Simulation summary

the MgO (110) surface (Fm-3m) (7.5 Å film) was studied in PW91, where its computed smallest direct gap equals 1.907 eV. When bulk MgO (Fm-3m) is measured, the band gap is 7.8 eV (direct).
HfZr3 (Imm2) was studied in PET-OMAD-S (machine-learned potential), where its volume equals 22.3 Å³/atom.
ZnGa2Se4 (I-4) (under +3% of biaxial strain in the (001) plane) was studied in PBE, where its lattice constant a equals 5.799 Å and its lattice constant c equals 10.77 Å. In experiments on unstrained ZnGa2Se4 (defect chalcopyrite, I-4), a = 5.496, c = 10.99 Å (298 K, structure uncertain).
Within PBEsol, the (110) surface of L10 PtFe (P4/mmm) (9.5 Å film) is found to have a mean distance to the nearest neighbour of 2.613 Å, a distance between the film's outermost nuclei of 7.523 Å and a shortest distance between two atoms of 2.603 Å.
Within PBEsol0, BaPS<sub>3</sub> (P2<sub>1</sub>/c) is found to have a computed widest gap near the Fermi level of 4.915 eV and a computed gap between filled and empty levels of 4.915 eV. As measured, it has a band gap of 4.3 eV (powder, 295 K, UV-vis diffuse reflectance).
A neutral hydrogen interstitial in InBP<sub>2</sub> (R3m) (28-atom cell, from the pure elements) was studied in SCAN (remark: doubtful: it includes the strain energy of another functional's geometry), where its formation energy equals -0.14 eV.
Within LDA, Fe<sub>2</sub>Ni<sub>3</sub> (C2/m) is found to have a shortest distance between two atoms of 2.420 Å.
The (100) surface of Ga4AlP4As (Imm2) (3.9 Å film) was studied in PBE+D3(BJ), where its ionization potential equals 5.61 eV.
Within mBJ, a neutral Al vacancy (site 4 of 4) in GaAl2N3 (Cm) (36-atom cell) is found to have a net spin moment of the cell of 3 μB and a largest spin moment on one atom of 0.553 μB.
Within MACE-MPA-0 (machine-learned potential), a neutral Si vacancy (10-fold site) in PdNiSi4 (R-3m) (24-atom cell, from the pure elements) (remark: doubtful: it relaxed to a cell whose proportions differ from the given one's by over 8%) is found to have a formation energy of 0.46 eV.
the LiGaAsI (11-20) surface (R3m) (6.2 Å film) was studied in PBE, where its mean distance to the nearest neighbour equals 2.565 Å, its distance between the film's outermost nuclei equals 4.717 Å and its shortest distance between two atoms equals 2.384 Å.
the alpha-LiBO<sub>2</sub> (010) surface (4.4 Å film) was studied in AM05 (remark: doubtful: it includes the strain energy of another functional's geometry), where its surface energy equals 1.36 J/m2.
HfPtS<sub>2</sub>Se<sub>2</sub> (Pm) was studied in r²SCAN+D3(BJ), where its electron effective mass equals 0.42 m_e.
Within PBE0, ordered Cd0.25Zn0.75Se0.25S0.25Te0.5 (Cm, #8) is found to have a computed widest gap near the Fermi level of 2.209 eV and a computed gap between filled and empty levels of 2.209 eV.
the scheelite LuVO<sub>4</sub> (001) surface (8.2 Å film) was studied in PET-MAD-S 1.6 (machine-learned potential), where its surface energy equals 0.81 J/m2.
Within PET-OMat-S (machine-learned potential), a neutral Li vacancy (site 1 of 2) in Li3Zn2SbO6 (C2/m) (36-atom cell, from the pure elements) is found to have a formation energy of 3.66 eV.
Within r²SCAN+D4, a 2D sheet of CdCl<sub>2</sub> (R-3m) (1 layer) (remark: doubtful) is found to have a hole mass (harmonic mean over directions) of 1.121 m_e.
Cu<sub>2</sub>InAlO<sub>4</sub> (P-3m1) was studied in PBEsol (remark: without LO-TO splitting), where its highest zone-center phonon equals 747 cm-1.
Within r²SCAN+D3(BJ), a 2D sheet of In<sub>2</sub>TeSe (P3m1) (3 layers) (remark: doubtful) is found to have an ionization potential of 5.60 eV.
Within r2SCAN, a 2D sheet of B<sub>2</sub>O<sub>3</sub> (R-3c) (4 layers) is found to have an ionization potential of 7.56 eV.
Within PBEsol, the (010) surface of YSc2AlN4 (C2/m) (8.0 Å film) (remark: doubtful: it includes the strain energy of another functional's geometry) is found to have a surface energy of 2.29 J/m2.
SnS<sub>2</sub> (Fd-3m) was studied in PBE+D3(BJ), where its computed widest gap near the Fermi level equals 1.098 eV and its computed gap between filled and empty levels equals 1.098 eV. As measured, SnS2 (P-3m1) has a band gap of 2.28 eV (single crystal, 300 K, indirect, XPS and IPES).
Within LDA, the Mn<sub>2</sub>NiAu (110) surface (P4/mmm) (4.2 Å film) is found to have a surface energy of 2.16 J/m2.
Within rev-vdW-DF2, a (001) thin film of AuSn<sub>4</sub> (about 10 Å thick) is found to have a density of states within about 0.2 eV of the Fermi level of 0.469 states/eV per atom.